Computed values

Task: estimate the SCAN+rVV10 result for FrRuF6 (space group #148) (remark: doubtful).
Answer: volume 18.1 Å³ per atom

Task: estimate the r²SCAN result for Al7P2As2Sb3 (space group I-4m2) (remark: doubtful).
Answer: lattice thermal conductivity across the c axis at 300 K 37.82 W/(m K)

Task: estimate the HSE result for Ru2Ir (space group #187).
Answer: volume 13.5 Å³ per atom

Task: estimate the GGA-PBEsol result for TiPtSi (space group F-43m).
Answer: Poisson's ratio (Hill average) 0.320, longitudinal speed of sound in a polycrystal 5.557 km/s, transverse speed of sound in a polycrystal 2.862 km/s and elastic Debye temperature 374.1 K

Q: What does HSE give for Pt5Pd (space group Cmmm)?
A: The lowest optical phonon at the zone centre (negative if imaginary) is 103.0 cm⁻¹.

Q: What does GFN1-xTB (tight binding) give for AlB4P3As2 (space group R3m) (at 6 GPa) (remark: without LO-TO splitting)?
A: The highest zone-center phonon is 753 cm⁻¹.

Q: What does PET-OMat-S (machine-learned potential) give for L10 VPt (+1% biaxial strain in the (001) plane)?
A: The energy relative to the unstrained cell is 3.456 meV/atom and the mean in-plane stress, positive in tension is 3.749 GPa.

Q: What does SevenNet-l3i5 (machine-learned potential) give for LaAu2Zn3 (space group #191)?
A: The lowest optical phonon at the zone centre (negative if imaginary) is 52.38 cm⁻¹.

Q: What does r²SCAN give for GaAlN2 (space group P3m1)?
A: The formation energy is -1.18 eV per atom.

Q: What does HSE give for Zn4OTe3 (space group P-43m) (+3% biaxial strain in the (001) plane, other dimensions held)?
A: The lowest optical phonon at the zone centre (negative if imaginary) is 53.48 cm⁻¹.

Q: What does r²SCAN give for YLuAgO2 (space group I4mm)?
A: The lowest optical phonon at the zone centre (negative if imaginary) is 67.92 cm⁻¹.

Q: What does MACE-MPA-0 (machine-learned potential) give for CsLiTe (space group #187)?
A: The bulk modulus is 17 GPa.

Task: estimate the HSE result for Sc6AlSn (space group P4/mmm).
Answer: computed band gap 0.00 eV

Task: estimate the MACE-MPA-0 (machine-learned potential) result for dibarium stannate (space group #55).
Answer: formation energy -2.35 eV per atom

Task: estimate the GGA-PBEsol result for BaCu2Te2 (space group #164).
Answer: volume 26.1 Å³ per atom

Task: estimate the r²SCAN result for CdTi2O5 (space group Cmcm).
Answer: computed band gap 3.40 eV

Q: What does TPSS give for KInTe2 (space group #119)?
A: The formation energy is -0.67 eV per atom.

Task: estimate the r²SCAN result for CdSnS2 (space group #12) (-2.4% biaxial strain in the (001) plane).
Answer: volume 21.9 Å³ per atom

Q: What does r2SCAN-L give for CrRu2Zn (space group #225) (at 10 GPa)?
A: The density of states within about 0.2 eV of the Fermi level is 0.703 states/eV per atom and the mean Fermi velocity is 2.774 10⁵ m/s.

Q: What does HSE give for Hf2NiAg (space group #225)?
A: The computed band gap is 0.00 eV.

Task: estimate the GGA-PBEsol result for 2-MnP4 (space group P-1) (+2% biaxial strain in the (010) plane) (remark: without LO-TO splitting).
Answer: highest zone-center phonon 510 cm⁻¹

Task: estimate the r2SCAN+rVV10 result for nickel monoboride (space group #194).
Answer: volume 8.3 Å³ per atom
In the lab, NiB (Cmcm) shows a volume of 8.02 Å³/atom (diffraction).

Task: estimate the DFT-LDA result for Pd7Co (space group #225).
Answer: volume 13.8 Å³ per atom

Task: estimate the r2SCAN+SOC result for Ti2Pb (space group #194).
Answer: computed band gap 0.00 eV

Q: What does PET-OMat-S (machine-learned potential) give for W3VC2N2 (space group #166)?
A: The volume is 10.1 Å³ per atom.

Task: estimate the GGA-PBEsol result for 3R-silver indium oxide.
Answer: elastic constant C44 11.26 GPa and Poisson's ratio (Hill average) 0.383

Task: estimate the r²SCAN result for 4H-zinc monosulfide (at 2.5 GPa).
Answer: volume 19.0 Å³ per atom
As measured, ZnS (4-layer polytype, P63mc) at ambient pressure has a volume of 19.81 Å³/atom (diffraction).

Q: What does r2SCAN+D3(BJ)-ATM give for ordered Ba0.5Sr0.5La2ZnO5 (space group #97)?
A: The formation energy is -3.10 eV per atom.

Task: estimate the HSEsol result for ZrTa2MoSi2 (space group #8).
Answer: computed band gap 0.00 eV

Task: estimate the WC result for NaPd2 (space group #227).
Answer: density of states within about 0.2 eV of the Fermi level 0.508 states/eV per atom

Q: What does GGA-PBEsol give for SrMg2PtSn (space group #42)?
A: The volume is 24.2 Å³ per atom.

Q: What does optPBE-vdW give for ReMoS3Te (space group #156)?
A: The elastic constant C33 is 40.69 GPa, the elastic constant C44 is 8.81 GPa and the Poisson's ratio (Hill average) is 0.248.